Task: estimate the DFT-HSE06 result for BST 50/50 (BaSrTi2O6) [Imm2].
Answer: calculated minimum direct band gap 3.417 eV
When BaSrTi2O6 (alloy, Pm-3m) is measured, the smallest direct gap is 3.96 eV (film, optical transmittance).

Q: What does GW (G0W0 from PBE) give for tetragonal barium metatitanate [P4mm] (+2% biaxial strain in the (001) plane)?
A: The calculated minimum direct band gap is 3.651 eV.
Measurements on unstrained BaTiO3 (P4mm) find a smallest direct gap of 3.05 eV (298 K, optical absorption).

Q: What does DFT-PBEsol give for GeSc2Se2Te2 [I-4m2] (+3% uniaxial strain along [100], other dimensions held)?
A: The calculated minimum direct band gap is 0.267 eV.

Q: What does GW (G0W0 from PBEsol) give for LiGaO2 [P4/mmm] (-1.6% uniaxial strain along [001])?
A: The calculated minimum direct band gap is 3.868 eV.
As measured, unstrained LiGaO2 (Pna21) has a band gap of 5.6 eV (powder, optical band gap).

Task: estimate the HSE06@PBE result for Mo2W2S7Se [Pm] (-2% uniaxial strain along [010]).
Answer: calculated minimum direct band gap 1.766 eV

Q: What does DFT-HSE06 give for MoWSe4 [P-6m2] (+2.4% biaxial strain in the (0001) plane)?
A: The calculated minimum direct band gap is 1.568 eV.
In experiments on unstrained MoWSe4 (alloy, P63/mmc), the smallest direct gap is 1.6 eV (80 K, reflectance).

Task: estimate the PBE0@PBE result for LaAgCs2Cl6 [Fm-3m].
Answer: calculated minimum direct band gap 6.709 eV

Q: What does DFT-HSE06 give for a sheet of SnZrS4?
A: The calculated minimum direct band gap is 1.764 eV.

Q: What does DFT-r2SCAN give for Hf2Sr2O5Te [I422]?
A: The calculated minimum direct band gap is 2.186 eV.

Task: estimate the DFT (LDA) result for antifluorite sodium monoxide.
Answer: calculated minimum direct band gap 2.186 eV

Task: estimate the PBE0@PBE result for Sn2ZrBa3O9 [P-3m1].
Answer: calculated minimum direct band gap 5.622 eV

Task: estimate the r2SCAN+D3(BJ)-ATM result for sulvanite-type copper tantalum sulfide [P-43m].
Answer: calculated minimum direct band gap 2.527 eV

Q: What does DFT-PBEsol give for GaScN2 [C2] (on the lattice of ScInN2)?
A: The calculated minimum direct band gap is 1.098 eV.

Q: What does r2SCAN+rVV10 give for Mo2S3Se [Pmc21]?
A: The calculated minimum direct band gap is 1.429 eV.

Q: What does DFT-r2SCAN give for AlB5N6 [P-62m] (+1.5% uniaxial strain along [1-100])?
A: The calculated minimum direct band gap is 4.408 eV.

Task: estimate the DFT-PBEsol result for ZrAl2ZnN4 [Pm] (at 6 GPa).
Answer: calculated minimum direct band gap 2.585 eV